DFT results

the antifluorite rubidium selenide (111) surface (18.4 Å thick layer) was studied in DFT (PBE), where its electron affinity equals 1.30 eV.

Within DFT (PBEsol), the Mn2 S3 Zn1 (001) surface in Immm (10.7 Å thick layer) (remark: not the ground state) is found to have an average nearest-neighbor distance of 2.388 Å, a z_max − z_min of the slab's atomic positions of 9.113 Å and a minimum interatomic distance of 2.341 Å.

Hafnium replacing titanium (14-fold site) in Ga4 Ti5 in P63/mcm (Hf doping level: 5%) was studied in DFT (PBEsol), where its length of lattice vector a equals 7.799 Å, its c-axis lattice parameter equals 5.355 Å, its average nearest-neighbor distance at the 14-coordinate dopant site equals 2.933 Å and its relative change in volume per atom equals 0.973 %.

The (11-20) surface of In2Al3As4Sb in R3m (6.3 Å film) was studied in DFT (PBEsol), where its calculated energy band gap equals 0.31 eV.

Within DFT-LDA, a (001)-oriented surface of stishovite (silica) in P42/mnm (9.4 Å thick layer) is found to have a calculated Eg^dir of 2.588 eV. Experiment gives bulk SiO2 (P42/mnm) an optical gap of 8.75 eV (single crystal, 290 K, optical absorption threshold).

Within SevenNet-0 (machine-learned potential), Nb1 O4 Ti1 in Cmmm is found to have an average volume per atom of 11.5 Å^3/atom.

Within MACE-MPA-0 (machine-learned potential), the (010) surface of orthorhombic ZnGeN2 in Pna21 (16.0 Å film) is found to have a surface energy of 1.58 J m-2.

Within PET-OMAD-S (machine-learned potential), a neutral nitrogen antisite on the carbon site in C1 Hf1 N3 Zr3 in Pmmm (32-atom supercell, elemental reference states) is found to have a formation energy E_f of -1.76 eV.

Within HSE03, titanium replacing tin in O4 Si1 Sn1 in P-421m (1 out of 4) is found to have a calculated largest gap near EF of 3.342 eV and a calculated E_LUMO − E_HOMO of 3.342 eV.

Within DFT (PBEsol), a neutral antimony vacancy defect (site 2 of 2) in antimony telluride in Immm (Te-rich limit, 30-atom supercell) is found to have a formation energy E_f of 0.03 eV.

Fluorine replacing carbon in Hf2CH in R-3m (1 out of 7) was studied in DFT (PBEsol), where its energy of substitution equals -0.31 eV.

Within DFT (PBEsol), the Bi1 Li2 S4 Sc1 (010) surface in C2/m (3.8 Å thick layer) is found to have an electron affinity of 2.92 eV.

the Heusler Ru2TiSn (110) surface (6.6 Å thick layer) was studied in DFT (PBEsol), where its workfunction equals 4.44 eV.

Within PET-OMAD-S (machine-learned potential), Ge2 Si3 Sn3 in R3m is found to have an isotropic shear modulus μ (Hill approximation) of 29.58 GPa, an E_Hill of 76.02 GPa, a C11 of 102.5 GPa, a C12 of 39.04 GPa, a C13 of 33.64 GPa and a C33 of 112.8 GPa.

Within r²SCAN+rVV10, bismuth replacing molybdenum in Mo1 Se4 W1 in P-1 (1 out of 4) (remark: doubtful: it includes the strain energy of another functional's geometry) is found to have an energy of substitution of 5.48 eV.

A slab model of the (001) surface of tantalum carbide (roughly 11 Å in thickness, outermost Ta sites occupied by Nb) was studied in DFT (PBE), where its workfunction equals 3.47 eV.

A free-standing 2D crystal of S1 Sb2 Se2 was studied in HSE03 (remark: doubtful), where its electron affinity equals 4.38 eV.

Within DFT (PBE), thallium arsenic selenide in R3m is found to have a calculated energy band gap of 0.90 eV. As measured, it has a band gap of 1.3 eV.

A free-standing 2D crystal of Ge2 S1 Se1 in P21/m (2-layer slab) was studied in GLLB-SC, where its electron effective mass equals 0.25 m_0.

Within DFT (PBEsol), the Cu3Au-type PtCu3 (111) surface (6.5 Å thick layer) (remark: doubtful: it includes the strain energy of another functional's geometry) is found to have a surface energy of 1.73 J m-2.

Al2 As4 Ga1 P2 Sb3 in Cm was studied in DFT (PBE), where its mixing enthalpy with respect to Cm Sb3Ga3P2As4 and Cm Sb3Al3P2As4 equals 2.471 meV atom⁻¹.

Within PBEsol+D3(BJ), a free-standing 2D crystal of Hf2 S3 Se1 in Cm (1 monolayer) is found to have a cleaving energy of 0.64 J m-2.

Within DFT (PBEsol), Co2 Ni1 Ru1 Si8 in P2/m (remark: doubtful: it includes the strain energy of another functional's geometry) is found to have a formation energy of -0.49 eV/atom.

A neutral indium antisite on the phosphorus site (site 1 of 3) in As1 In4 P3 in R3m (supercell of 32 atoms) was studied in DFT (PBE), where its average displacement of first-nearest-neighbor atoms away from the defect site equals 0.176 Å and its maximum displacement of a host atom from its unrelaxed position equals 0.242 Å.

Copper replacing nickel in Ga2 Li1 Ni1 in Fm-3m (1 out of 8) was studied in PET-OMat-S (machine-learned potential), where its energy of substitution equals 0.72 eV.

Within PBE+D3, the zinc tin nitride (11-20) surface in P-6m2 (3.6 Å thick layer) (remark: doubtful: it includes the strain energy of another functional's geometry) is found to have a surface energy of 1.14 J m-2.

Ba3NP in Pm-3m was studied in HSEsol, where its calculated energy band gap equals 0.68 eV.

Within DFT (PBE), the Li2 Nb1 O6 Ta1 (11-20) surface in R-3 (7.8 Å thick layer) is found to have a calculated energy band gap of 2.76 eV.

Within DFT (PBEsol), the Ag2 Ge1 S3 (100) surface in Cmc21 (5.8 Å thick layer) is found to have an electron affinity of 4.19 eV.

the Al4 As5 Ga1 (100) surface in Imm2 (4.1 Å thick layer) was studied in PET-OMat-S (machine-learned potential), where its surface energy equals 0.55 J m-2.

A free-standing 2D crystal of rhombohedral tungsten disulfide (3-layer slab) was studied in DFT (PBE) (remark: doubtful), where its electron affinity equals 3.89 eV.

Cu2 Ga1 In1 O4 in P-3m1 was studied in DFT (PBEsol), where its length of lattice vector a equals 3.128 Å, its c-axis lattice parameter equals 11.52 Å, its ρ_calc equals 6.389 g/cm3, its average nearest-neighbor distance equals 1.896 Å and its minimum interatomic distance equals 1.831 Å.